compound, space group, system, method, cell volume per atom [Å^3/atom], expt.
monoclinic CuAu2GeP2, Pc, -, r2SCAN+rVV10, 18.0, -
cubic KF, F-43m, -, r2SCAN, 25.3, KF (Fm-3m): volume 19.11 Å³/atom (diffraction)
tetragonal Y2HfSi, P4/nmm, -, r2SCAN, 25.7, -
triclinic ZnHfMoO6, P-1, -, r2SCAN, 11.4, -
orthorhombic CsPbBi, Cmc2_1, nonmagnetic calculation, r2SCAN, 44.6, -
rhombohedral Ca3LaAs3, R3c, -, r2SCAN, 26.5, -
orthorhombic FeTiB2O6, Immm, -, r2SCAN+U, 9.9, -
monoclinic LaSmSiO5, C2/c, -, r2SCAN+rVV10, 14.5, -
hexagonal Ba2CrOsO6, P6_3mc, -, r2SCAN, 13.5, -
monoclinic AlHf3N5, Cm, -, r2SCAN, 12.1, -
monoclinic PtOF2, P2_1/c, -, r2SCAN+rVV10, 11.4, -
tetragonal LiCaP, P4/nmm, -, LAK, 19.2, -
monoclinic Cu2NbO3, Pc, -, r2SCAN, 11.6, -
orthorhombic Bi2CoO5, Pmc2_1, -, r2SCAN+U+rVV10, 13.2, -
monoclinic GaSnO3(NO), Pc, -, r2SCAN+rVV10, 12.3, -
triclinic BaSc2Sn3, P-1, -, r2SCAN, 29.5, -